Formula	Symmetry	Case	experiment	Method	Cell volume per atom [Å³ per atom]
monoclinic Zn2ZrGeN4	Pc	-	-	DFT-r2SCAN	11.8
FePO4	Pbca	-	volume = 15.67 Å³/atom (295 K, diffraction)	r²SCAN+U	15.9
hexagonal GdTaB4	P6/mmm	-	-	DFT-r2SCAN	10.5
triclinic ordered Sn0.6Ge0.4	P-1	-	-	DFT-r2SCAN	30.1
monoclinic Li6O2(O2)	C2/m	-	-	DFT-r2SCAN	8.3
Fe2TiGa	Fm-3m	-	volume = 12.54 Å³/atom (diffraction)	DFT-r2SCAN	12.1
monoclinic Sc5MgSi	C2/m	-	-	DFT-r2SCAN	22.8
monoclinic AgHf2BO6	P21/c	-	-	DFT-r2SCAN	11.7
ZnSnWSe5	C2	-	-	r²SCAN+rVV10	24.4
trigonal MnHf3Te4	P-3m1	-	-	r²SCAN+rVV10	27.8
monoclinic EuPtTiTe5	Cm	-	-	DFT-r2SCAN	32.0
tetragonal Ti3B	I4/mmm	-	-	DFT-r2SCAN	14.1
tetragonal MnAgAl2	P4/mmm	-	-	DFT-r2SCAN	15.0
trigonal SrB2O3(OH)2	P31m	-	-	r²SCAN+rVV10	8.1
orthorhombic TlAuO2	Cmcm	-	-	DFT-r2SCAN	19.1
Cu5Si2S	Cmcm	-	-	DFT-r2SCAN	13.7
triclinic TcClF3	P-1	-	-	r²SCAN+rVV10	17.5
α-zirconium	-	spin-restricted	Zr (P63/mmc): volume = 23.28 Å³/atom (diffraction)	DFT-r2SCAN	23.5
orthorhombic barium rhodate (BaRhO3)	Pnma	-	BaRhO3 (P63/mmc): volume = 13.78 Å³/atom (diffraction)	DFT-PBEsol	14.2
orthorhombic Co2Ru5	Cmc21	-	-	DFT-r2SCAN	12.8
V5Fe4B2	Cmmm	-	-	DFT-r2SCAN	11.3
tetragonal copper(I) ferrite (CuFeO2)	I41/a	-	CuFeO2 (R-3m): volume = 11.41 Å³/atom (diffraction)	DFT-HSE06	14.8
orthorhombic ZnScN	Amm2	-	-	DFT-r2SCAN	13.0
hexagonal Ti2S	P-62m	-	Ti2S (Pnnm): volume = 14.72 Å³/atom (diffraction)	DFT-r2SCAN	14.2